Simulation summary

Task: estimate the DFT (PBE) result for α-NaVO3 (space group C2/c, No. 15) (under biaxial strain of -1% in the (001) plane).
Answer: lattice constant a 10.72 Å, lattice constant b 9.690 Å, lattice constant c 5.984 Å, density 2.770 g/cm³, mean distance to the nearest neighbour 1.829 Å and shortest distance from Na to its first shell of neighbours 2.351 Å
In experiments on NaVO3 (C2/c), a = 10.543, b = 9.458, c = 5.876 Å (powder XRD, on the paper's own axes). In experiments on unstrained NaVO3 (α, monoclinic, C2/c), the density is 2.91 g/cm³ (single crystal, directly measured).

Q: What does r2SCAN meta-GGA give for Ca3WO6 (space group R-3, No. 148) (under biaxial strain of -2% in the (0001) plane)?
A: The lattice constant a is 9.202 Å, the lattice constant c is 11.24 Å, the density is 4.838 g/cm³, the mean distance to the nearest neighbour is 2.033 Å, the shortest distance from W to its first shell of neighbours is 1.927 Å and the longest distance from W to its first shell of neighbours is 1.936 Å.

Task: estimate the DFT (PBEsol) result for Si8C7Ge (space group Pm, No. 6) (uniaxial strain ∥ [010]: -0.75%).
Answer: lattice constant a 5.543 Å, lattice constant b 3.111 Å, lattice constant c 10.51 Å, density 3.496 g/cm³, mean distance to the nearest neighbour 1.911 Å and shortest distance from Ge to its first shell of neighbours 2.189 Å

Q: What does DFT (PBE) give for RuCo2NiSi8 (space group C2/m, No. 12) (under biaxial strain of +1% in the (010) plane)?
A: The lattice constant a is 12.99 Å, the lattice constant b is 3.780 Å, the lattice constant c is 6.750 Å, the density is 5.108 g/cm³, the mean distance to the nearest neighbour is 2.332 Å and the shortest distance from Ru to its first shell of neighbours is 2.431 Å.

Q: What does DFT (PBEsol) give for ZrTa7C8 (space group I4/mmm, No. 139) (under biaxial strain of +2.4% in the (001) plane)?
A: The lattice constant a is 4.579 Å, the lattice constant c is 17.71 Å, the density is 13.01 g/cm³, the mean distance to the nearest neighbour is 2.205 Å, the shortest distance from Ta to its first shell of neighbours is 2.184 Å and the longest distance from Ta to its first shell of neighbours is 2.290 Å.

Task: estimate the r2SCAN meta-GGA result for NbVO5 (space group Pmn21, No. 31).
Answer: lattice constant a 3.701 Å, lattice constant b 4.005 Å, lattice constant c 12.35 Å, density 4.062 g/cm³, mean distance to the nearest neighbour 1.767 Å and shortest distance from Nb to its first shell of neighbours 1.773 Å

Task: estimate the DFT (PBEsol) result for TlBiGe2N4 (space group I-4, No. 82).
Answer: lattice constant a 5.462 Å, lattice constant c 7.901 Å, density 8.661 g/cm³ and mean distance to the nearest neighbour 2.035 Å

Q: What does DFT (PBEsol) give for h-BN-type MgO?
A: The lattice constant a is 3.494 Å, the lattice constant c is 4.194 Å, the density is 3.019 g/cm³, the mean distance to the nearest neighbour is 2.017 Å, the shortest distance from O to its first shell of neighbours is 2.017 Å and the longest distance from O to its first shell of neighbours is 2.097 Å.
As measured, MgO (periclase, Fm-3m) has a density of 3.58 g/cm³ (298 K).

Q: What does DFT-LDA give for CrMn2GaN (space group P4/mmm, No. 123) (under biaxial strain of -1% in the (001) plane)?
A: The lattice constant a is 3.677 Å, the lattice constant c is 7.442 Å, the density is 8.106 g/cm³, the mean distance to the nearest neighbour is 1.991 Å, the shortest distance from Cr to its first shell of neighbours is 1.839 Å and the longest distance from Cr to its first shell of neighbours is 1.839 Å.

Q: What does DFT (PBEsol) give for Zn2GeSiN4 (space group Pc, No. 7) (under biaxial strain of +1.5% in the (001) plane)?
A: The lattice constant a is 5.186 Å, the lattice constant b is 5.422 Å, the lattice constant c is 8.121 Å, the density is 5.424 g/cm³, the mean distance to the nearest neighbour is 1.840 Å and the shortest distance from Ge to its first shell of neighbours is 1.856 Å.

Task: estimate the DFT (PBEsol) result for a freestanding sheet of FeS.
Answer: lattice constant a 3.554 Å, mean distance to the nearest neighbour 2.156 Å and height between the outermost atoms 2.442 Å

Task: estimate the DFT (PBE) result for TaWC2 (space group R-3m, No. 166) (under biaxial strain of -1.5% in the (10-10) plane).
Answer: lattice constant a 3.151 Å, lattice constant c 15.08 Å, density 15.15 g/cm³, mean distance to the nearest neighbour 2.190 Å, shortest distance from W to its first shell of neighbours 2.185 Å and longest distance from W to its first shell of neighbours 2.202 Å

Q: What does DFT (PBEsol) give for LaSi2TaO8 (space group I-4m2, No. 119)?
A: The lattice constant a is 6.866 Å, the lattice constant c is 5.977 Å, the density is 5.940 g/cm³ and the mean distance to the nearest neighbour is 1.743 Å.

Task: estimate the DFT-LDA result for tetragonal Ta5Si3 (under biaxial strain of +0.5% in the (001) plane).
Answer: lattice constant a 6.510 Å, lattice constant c 11.71 Å, density 13.24 g/cm³, mean distance to the nearest neighbour 2.547 Å, shortest distance from Si to its first shell of neighbours 2.400 Å and longest distance from Si to its first shell of neighbours 2.928 Å
In experiments on unstrained Ta5Si3 (I4/mcm), the density is 13.401 g/cm³ (X-ray). In experiments on unstrained Ta5Si3 (β, W5Si3 type, I4/mcm), a = 9.88, c = 5.06 Å.

Task: estimate the DFT (PBE) result for Zr4C3N (space group R-3m, No. 166) (under biaxial strain of +1.6% in the (10-10) plane).
Answer: lattice constant a 3.310 Å, lattice constant c 32.94 Å, density 6.538 g/cm³, mean distance to the nearest neighbour 2.321 Å, shortest distance from Zr to its first shell of neighbours 2.299 Å and longest distance from Zr to its first shell of neighbours 2.415 Å

Task: estimate the r2SCAN meta-GGA result for TaPtGe (space group P4/nmm, No. 129) (under an applied pressure of 6 GPa).
Answer: lattice constant a 3.856 Å, lattice constant c 6.630 Å, density 15.12 g/cm³, mean distance to the nearest neighbour 2.580 Å, shortest distance from Ta to its first shell of neighbours 2.726 Å and longest distance from Ta to its first shell of neighbours 2.850 Å